| compound | symmetry | case | theory | volume [Å³ per atom] | observed |
|---|---|---|---|---|---|
| SbGa2P2As | Imm2 | -1% biaxial strain in the (100) plane | PET-OMAD-S (machine-learned potential) | 21.9 | - |
| MgZn₂O₃ | Cmc2₁, orthorhombic | (001)-plane biaxial strain: -1.5% | PET-MAD-S 1.6 (machine-learned potential) | 11.6 | - |
| aluminium nitride (AlN) | - | +0.5% uniaxial strain parallel to [0001] | SevenNet-l3i5+D3(BJ) (machine-learned potential) | 10.4 | unstrained AlN (P63mc): volume = 10.43 Å³/atom (diffraction) |
| Zr₃V₂CN₄ | R-3m, rhombohedral | - | DFT (LDA) | 10.4 | - |
| ordered Hf₀.₅Ti₀.₅O₂ | P-4m2, tetragonal | - | SevenNet-l3i5 (machine-learned potential) | 10.7 | - |
| TiZnGa₂ | P4/mmm, tetragonal | +0.5% uniaxial strain parallel to [001] | DFT-PBE | 15.4 | - |
| delta-molybdenum mononitride | P6₃mc, hexagonal | - | DFT-PBE | 10.1 | volume = 10.01 Å³/atom (diffraction) |
| ZrNiSi₂ | Pmn2₁, orthorhombic | - | DFT (LDA) | 13.7 | - |